Crystal, Symmetry, System, Functional, Remark, Result, expt.
ZrSn3Se8, "R-3m, No. 166", -, r2SCAN+D3(BJ), doubtful: the gap is so narrow that the bands may be crossed or inverted, calculated band gap 0.14 eV, -
YGe3, "Cmcm, No. 63", -, PBEsol, without LO-TO splitting, highest zone-center phonon 252 cm⁻¹, -
ordered Zn0.5Hg0.5Se0.25Te0.75, "Pmm2, No. 25", -, N12, -, volume 30.1 Å³ per atom, -
ordered BaRhSi1.5Ge1.5, "C2, No. 5", -, r²SCAN, -, density 6.395 g/cm³; mean distance to the nearest neighbour 2.632 Å; lattice constant a 6.255 Å; lattice constant b 10.37 Å; lattice constant c 6.265 Å; β of the conventional cell 91.00 °, -
L12 Ni3Co, Pm-3m, "+2.4% biaxial strain in the (001) plane, other dimensions held", PET-OMat-S (machine-learned potential), without LO-TO splitting, highest zone-center phonon 249 cm⁻¹, -
LaCoNiP2, I-4m2, -, LDA, -, density of states within about 0.2 eV of the Fermi level 1.037 states/eV per atom; spin polarisation near the Fermi level -11.52 %; largest spin moment on one atom 0.304 μB, -
NiAlGe, "F-43m, No. 216", -, AM05, -, lowest optical phonon at the zone centre (negative if imaginary) 213.5 cm⁻¹, -
Sr2Mn4PbGe3, Amm2, -, r²SCAN, doubtful: it relaxed to a cell whose proportions differ from the given one's by over 8%, volume 22.4 Å³ per atom, -
wurtzite cadmium telluride, "P6_3mc, No. 186", +1% uniaxial strain along [0001], HSE06, -, lattice constant a 4.624 Å; lattice constant c 7.674 Å; density 5.609 g/cm³; mean distance to the nearest neighbour 2.844 Å; shortest distance from Te to its first shell of neighbours 2.844 Å; longest distance from Te to its first shell of neighbours 2.857 Å, "unstrained CdTe (wurtzite, P63mc): a = 4.57, c = 7.47 Å (298 K), density = 5.9 g/cm³ (300 K)"
Heusler TiCo2Al, Fm-3m, "+2% uniaxial strain along [110], other dimensions held", LDA, -, magnetic moment 0.19 μB per atom, "unstrained TiCo2Al (Fm-3m): saturation moment per atom = 0.1875 μB (5 K, SQUID magnetometry)"
Hf4AuZn, "Cmmm, No. 65", -, r²SCAN, -, lowest optical phonon at the zone centre (negative if imaginary) 63.33 cm⁻¹, -
Ti4AuZnC2, P-6m2, -, PBEsol, -, shear modulus (Hill average) 74.65 GPa; Young's modulus (Hill average) 192.4 GPa; elastic constant C11 277.1 GPa; elastic constant C12 115.8 GPa; elastic constant C13 77.88 GPa; elastic constant C33 269.6 GPa, -
ordered Hf0.5Zr1.5Ni, "P4mm, No. 99", -, r²SCAN, -, lowest optical phonon at the zone centre (negative if imaginary) 55.16 cm⁻¹, -
ordered CdS0.25Se0.75, "Pm, No. 6", +0.8% biaxial strain in the (001) plane, LDA, -, "energy relative to the unstrained cell 0.697 meV/atom; mean in-plane stress, positive in tension 0.624 GPa", -
CdBeSSe, "P3m1, No. 156", -, PBEsol+D3(BJ), -, volume 20.0 Å³ per atom, -
RbTaSI4, C2, -, PET-OMAD-S (machine-learned potential), -, formation energy -0.96 eV per atom, -